| Compound | Space group | System | expt. | Functional | Result |
|---|---|---|---|---|---|
| TiAl2 | P63/mmc | Mn substituting for Ti, 1 in 12 | - | DFT-r2SCAN | cell length a 5.117 Å; cell parameter along the c axis 8.365 Å; average bond length at the dopant site (16 nearest neighbors) 3.042 Å; change in average atomic volume 0.001 % |
| tetragonal ordered Ba0.75Ca0.25Mg | P4/mmm, No. 123 | - | - | DFT-r2SCAN | cell length a 4.271 Å; cell parameter along the c axis 17.15 Å |
| cubic zirconium cobalt germanide Zr4Co7Ge6 | Im-3m, No. 229 | Ca substitutional on Zr, 1-in-8 replacement | - | DFT-r2SCAN | cell length a 7.848 Å; average bond length at the dopant site (12 nearest neighbors) 2.842 Å; change in average atomic volume 0.872 % |
| tetragonal ordered Ba0.25Sr0.75S | P4/mmm, No. 123 | - | - | DFT-r2SCAN | cell length a 4.353 Å; cell parameter along the c axis 12.28 Å |
| orthorhombic strontium bismuth arsenide Sr5BiAs2 | Fmmm, No. 69 | Ni substitutional on As, 1-in-8 replacement | - | DFT-r2SCAN | cell length a 12.00 Å; lattice constant b 12.23 Å; cell parameter along the c axis 14.82 Å; average bond length at the dopant site (8 nearest neighbors) 3.216 Å; change in average atomic volume -1.259 % |
| rhombohedral strontium nickel germanide Sr2NiGe | R3m, No. 160 | Si substitutional on Ge, 1-in-7 replacement | - | DFT-r2SCAN | cell length a 4.216 Å; cell parameter along the c axis 24.62 Å; average bond length at the dopant site (3 nearest neighbors) 2.352 Å; change in average atomic volume -0.470 % |
| trigonal MgSe4Te2Zn5 | P31m, No. 157 | - | - | DFT-r2SCAN | cell length a 7.172 Å; cell parameter along the c axis 6.804 Å |
| Pb2TiNbO6 | P4/mmm | - | - | DFT-r2SCAN | cell length a 4.004 Å; cell parameter along the c axis 8.003 Å; crystal density 8.429 g/cm^3; average nearest-neighbour interatomic distance 2.142 Å; mean bond length at the Pb site for 12-fold coordination 2.833 Å |
| orthorhombic O3SrZr | Pnma, No. 62 | Mo substitutional on Zr, 25% Mo substitution | - | DFT-r2SCAN | cell length a 5.768 Å; lattice constant b 8.215 Å; cell parameter along the c axis 5.742 Å; average bond length at the dopant site (6 nearest neighbors) 2.039 Å; change in average atomic volume -2.016 % |
| monoclinic intermetallic Pd2AgCu9Sn4 | Pm, No. 6 | - | - | DFT-r2SCAN | cell length a 4.762 Å; lattice constant b 4.389 Å; cell parameter along the c axis 11.33 Å |
| cubic manganese rhodium antimonide MnRhSb | F-43m, No. 216 | - | a = 6.145 Å (diffraction) | DFT-r2SCAN | cell length a 6.101 Å |
| tetragonal intermetallic CaPtGa5 | P4/mmm, No. 123 | Al substitutional on Ga (12-fold site), 1-in-20 replacement | - | DFT-r2SCAN | cell length a 4.375 Å; cell parameter along the c axis 6.784 Å; average bond length at the dopant site (12 nearest neighbors) 2.998 Å; change in average atomic volume -0.133 % |
| chalcopyrite CuInS2 | - | Se substitutional on In, 1-in-8 replacement | - | DFT-r2SCAN | cell length a 5.534 Å; cell parameter along the c axis 11.13 Å; average bond length at the dopant site (4 nearest neighbors) 2.676 Å; change in average atomic volume 0.476 % |
| orthorhombic intermetallic Co3Pt2Ni3 | Pmmm, No. 47 | - | - | DFT-r2SCAN | cell length a 3.556 Å; lattice constant b 3.709 Å; cell parameter along the c axis 7.306 Å; crystal density 12.80 g/cm^3; average nearest-neighbour interatomic distance 2.542 Å; mean bond length at the Pt site for 12-fold coordination 2.574 Å |
| tetragonal intermetallic Cu4Zn5 | I4/mmm, No. 139 | Hg substitutional on Zn (next to 6 Cu and 6 Zn), 1-in-15 replacement | - | DFT-r2SCAN | cell length a 8.115 Å; cell parameter along the c axis 3.551 Å; average bond length at the dopant site (12 nearest neighbors) 2.709 Å; change in average atomic volume 2.522 % |
| L12 AgPt3 | - | Ta substitutional on Pt, 1-in-24 replacement | - | DFT-r2SCAN | cell length a 3.974 Å; average bond length at the dopant site (12 nearest neighbors) 2.778 Å; change in average atomic volume 0.480 % |
| rhombohedral intermetallic Co3Al4 | R-3m, No. 166 | - | - | DFT-r2SCAN | cell length a 4.001 Å; cell parameter along the c axis 19.20 Å; crystal density 5.329 g/cm^3; average nearest-neighbour interatomic distance 2.409 Å; closest atom–atom distance 2.384 Å |
| trigonal Al5As5InP | P3m1, No. 156 | Cd substitutional on In, 1-in-4 replacement | - | DFT-r2SCAN | cell length a 4.013 Å; cell parameter along the c axis 20.02 Å; average bond length at the dopant site (4 nearest neighbors) 2.571 Å; change in average atomic volume -0.306 % |
| ZrMo2O8 | C2/m | - | - | r2SCAN+rVV10 | cell length a 9.712 Å; lattice constant b 6.024 Å; cell parameter along the c axis 5.382 Å |
| hexagonal Bi2O9Si3 | P63/m, No. 176 | Ru substitutional on Bi, 1-in-4 replacement | - | DFT-r2SCAN | cell length a 6.680 Å; cell parameter along the c axis 9.563 Å; average bond length at the dopant site (3 nearest neighbors) 1.951 Å; change in average atomic volume -4.209 % |
| trigonal hafnium titanium aluminum carbide HfTi3Al2C2 | P3m1, No. 156 | Zr substitutional on Ti (site 3 of 3), 1-in-12 replacement | - | DFT-r2SCAN | cell length a 3.131 Å; cell parameter along the c axis 13.94 Å; average bond length at the dopant site (3 nearest neighbors) 2.246 Å; change in average atomic volume 1.541 % |
| GeSb2Te4 | R3m | Fe substituting for Sb (site 2 of 2), 1 in 8 | - | r2SCAN+rVV10 | cell length a 4.184 Å; cell parameter along the c axis 42.40 Å; average bond length at the dopant site (6 nearest neighbors) 2.854 Å; change in average atomic volume -2.916 % |
| Ag2ZnSi2 | C2/m | - | - | DFT-r2SCAN | cell length a 5.512 Å; lattice constant b 7.054 Å; cell parameter along the c axis 4.751 Å; crystal density 6.245 g/cm^3; average nearest-neighbour interatomic distance 2.471 Å; mean bond length at the Ag site for 9-fold coordination 2.730 Å |
| α-NaFeO2-type CeKS2 | - | - | a = 4.228, c = 21.8 Å | DFT-PBEsol | cell length a 4.142 Å; cell parameter along the c axis 21.75 Å |
| orthorhombic AgHS | Aem2, No. 39 | P substitutional on S, 1-in-8 replacement | - | rVV10 | cell length a 4.873 Å; lattice constant b 7.421 Å; cell parameter along the c axis 6.121 Å; avg. dopant–NN distance 1.423 Å; change in average atomic volume -2.115 % |
| monoclinic titanium gallium carbide Ti3GaC | C2/m, No. 12 | Ta substitutional on Ti (next to 1 C), 1-in-18 replacement | - | DFT-r2SCAN | cell length a 10.67 Å; lattice constant b 3.111 Å; cell parameter along the c axis 8.834 Å; avg. dopant–NN distance 2.140 Å; change in average atomic volume 0.029 % |
| orthorhombic intermetallic Fe2CoNi3 | Cmmm, No. 65 | - | - | DFT-r2SCAN | cell length a 3.501 Å; lattice constant b 10.62 Å; cell parameter along the c axis 3.553 Å |
| rhombohedral Al2CNOSc | R-3m, No. 166 | La substitutional on Sc (next to 6 C), 1-in-6 replacement | - | DFT-r2SCAN | cell length a 3.264 Å; cell parameter along the c axis 44.99 Å; average bond length at the dopant site (6 nearest neighbors) 2.522 Å; change in average atomic volume 3.704 % |
| hexagonal ytterbium nickel phosphide Yb2Ni12P7 | P-6, No. 174 | As substitutional on P (3-fold site), 1-in-14 replacement | - | DFT-r2SCAN | cell length a 9.027 Å; cell parameter along the c axis 3.623 Å; average bond length at the dopant site (3 nearest neighbors) 2.234 Å; change in average atomic volume 0.779 % |
| rhombohedral intermetallic Sc4Au3In | R-3m, No. 166 | - | - | DFT-r2SCAN | cell length a 4.840 Å; cell parameter along the c axis 23.75 Å; crystal density 9.155 g/cm^3; average nearest-neighbour interatomic distance 2.885 Å; closest atom–atom distance 2.825 Å |
| MnFeGe | P31m | Pb substituting for Ge (next to 6 Fe and 3 Mn), 1 in 9 | - | DFT-r2SCAN | cell length a 6.663 Å; cell parameter along the c axis 3.209 Å; average bond length at the dopant site (9 nearest neighbors) 2.657 Å; change in average atomic volume 4.611 % |
| trigonal Bi2InSb3Te9 | P3m1, No. 156 | Sn substitutional on Bi (site 1 of 2), 1-in-6 replacement | - | r2SCAN+D3(BJ) | cell length a 4.310 Å; cell parameter along the c axis 30.83 Å; average bond length at the dopant site (6 nearest neighbors) 3.082 Å; change in average atomic volume -0.663 % |